{"formula": "H8NC3Cl", "sg": "P21/c", "case": "-1.2% uniaxial strain along [010]", "xc": "PBEsol", "hole mass (harmonic mean over directions) [m_e]": 2.914, "energy relative to the unstrained cell [meV/atom]": 0.064, "uniaxial stress, positive in tension [GPa]": -0.165}
{"formula": "Mg3ZnSTeSe2", "sg": "Amm2", "xc": "PET-OMAD-S (machine-learned potential)", "lowest optical phonon at the zone centre (negative if imaginary) [cm⁻¹]": 36.15}
{"formula": "PuIn3", "sg": "P4/mmm", "case": "+1.6% biaxial strain in the (001) plane", "xc": "PBEsol", "remark": "not the ground state", "volume [Å³/atom]": 24.4}
{"formula": "Na2PdSe2", "sg": "Cmc2_1", "xc": "LDA", "remark": "doubtful: it includes the strain energy of another functional's geometry", "energy of formation [eV/atom]": -0.82}
{"formula": "Nb2RuCo3", "sg": "R-3m", "xc": "rVV10", "calculated band gap [eV]": 0.00}
{"formula": "HfMnIr2Co2Al2", "sg": "P-4m2", "xc": "PBEsol+DMFT", "largest lasting moment of a d shell in the paramagnet [μB]": 3.452, "largest instantaneous moment of a d shell [μB]": 3.633}
{"formula": "C46H44N6S2", "sg": "P-1", "xc": "r2SCAN+D3(BJ)", "bulk modulus [GPa]": 12}
{"formula": "Zr6GaAl", "sg": "P-6m2", "xc": "MACE-MPA-0 (machine-learned potential)", "remark": "without LO-TO splitting", "top optical phonon [cm-1]": 223}
{"formula": "C5FeS5", "sg": "C2/c", "xc": "r2SCAN+rVV10", "lowest optical phonon at the zone centre (negative if imaginary) [cm⁻¹]": 28.96}
{"formula": "BaAt2", "sg": "P-3m1", "xc": "rev-vdW-DF2", "elastic constant C13 [GPa]": 7.64, "elastic constant C33 [GPa]": 12.85, "elastic constant C44 [GPa]": 4.95, "Poisson's ratio (Hill average)": 0.310}
{"formula": "Ga7NAs6", "sg": "R3m", "xc": "GAM", "remark": "doubtful: it includes the strain energy of another functional's geometry", "energy of formation [eV/atom]": -0.13}
{"formula": "tellurium", "sg": "C2/c", "xc": "HSE06+D3(BJ)", "calculated band gap [eV]": 1.10, "observed": "Te (trigonal): band gap 0.33 eV (10 K, direct, polarization parallel to c, interband magnetoabsorption)"}
{"formula": "Ni3Sn-type Ni3In", "case": "spins ferromagnetic", "xc": "PBEsol", "energy of formation [eV/atom]": -0.10, "observed": "Ni3In (P63/mmc): formation enthalpy -47.1 kJ/mol, or -0.122 eV per atom (at 298 K)"}
{"formula": "carbon disulfide", "sg": "Cmce", "case": "-1.6% biaxial strain in the (001) plane", "xc": "rVV10", "onset of strong absorption (10 per μm) [eV]": 2.890, "reflectance at 589 nm [%]": 21.74, "refractive index at 589 nm": 2.747, "extinction coefficient at 589 nm": 0.000, "refractive index at 193 nm": 1.753, "extinction coefficient at 193 nm": 0.270}
{"formula": "NdNiAl2", "sg": "Cmcm", "case": "-1% uniaxial strain along [001]", "xc": "PBEsol", "remark": "doubtful: the cells may be in different spin or electronic states, so their differences needn't come from the stated change", "energy relative to the unstrained cell [meV/atom]": 0.642}
{"formula": "InAsS2", "sg": "C2/m", "xc": "HSE06", "remark": "doubtful: it includes the strain energy of another functional's geometry", "energy of formation [eV/atom]": -0.38}
{"formula": "MgTa2S4", "sg": "Imm2", "case": "at 4 GPa", "xc": "HSE06", "calculated smallest direct gap [eV]": 0.981}
{"formula": "rhombohedral BiAlO3", "xc": "PBEsol", "energy of formation [eV/atom]": -2.21}
{"formula": "HgZn3S4", "sg": "P3m1", "case": "+2% biaxial strain in the (0001) plane", "xc": "TASK", "mean electron mass [m_e]": 0.23}
{"formula": "Na2LiTiCl6", "sg": "P-3m1", "xc": "r²SCAN", "remark": "doubtful", "mean electron mass [m_e]": 4.26}
{"formula": "ScNbMn4", "sg": "P4/mmm", "xc": "PET-OMat-S (machine-learned potential)", "lowest optical phonon at the zone centre (negative if imaginary) [cm⁻¹]": 88.98}
{"formula": "Ca2InGaN2", "sg": "P4mm", "xc": "SevenNet-0 (machine-learned potential)", "energy of formation [eV/atom]": -0.61}
{"formula": "C50H56F4N4S2", "sg": "P-1", "xc": "HSE06+D3(BJ)", "remark": "doubtful", "hole mass (harmonic mean over directions) [m_e]": 3.552}
{"formula": "Cd2HgSeTe2", "sg": "Imm2", "xc": "AM05", "calculated band gap [eV]": 0.00}
{"formula": "wolframite-type nickel molybdate", "sg": "P2/c", "case": "at 20 GPa", "xc": "PBEsol+SOC", "net moment [μB/atom]": 0.33}
{"formula": "Ag2CoSiTe4", "sg": "I-42m", "xc": "vdW-DF-cx", "net moment [μB/atom]": 0.36}
{"formula": "VPd3", "sg": "Pm-3m", "case": "+1% biaxial strain in the (001) plane, other dimensions held", "xc": "r2SCAN-L", "remark": "doubtful", "mean Fermi velocity [10⁵ m/s]": 2.525}
{"formula": "strontium pyroborate", "sg": "Immm", "xc": "mBEEF", "volume [Å³/atom]": 15.9, "observed": "Sr2B2O5 (P21/c): volume 13.56 Å³/atom (diffraction)"}
{"formula": "GdAsSO2", "sg": "Cm", "xc": "PBEsol", "net moment [μB/atom]": 1.37}
{"formula": "C2H8N2", "sg": "P2_1/c", "xc": "r2SCAN+D3(BJ)", "mean electron mass [m_e]": 0.62}
{"formula": "InGaPAs", "sg": "Pmn2_1", "xc": "LDA", "calculated smallest direct gap [eV]": 0.259}
{"formula": "Ta7Pt6", "sg": "R-3m", "case": "-0.5% uniaxial strain along [11-20]", "xc": "r²SCAN", "density of states within about 0.4 eV of the Fermi level [states/eV per atom]": 0.654, "energy relative to the unstrained cell [meV/atom]": 0.549, "uniaxial stress, positive in tension [GPa]": -2.126}